Calculated properties

Formula & Space group & observed & Theory & Volume per atom [Å3/atom] \\
\hline
Ca2N & R-3m & volume = 24.02 Å³/atom (298 K, diffraction) & PET-OMAD-S (machine-learned potential) & 24.8 \\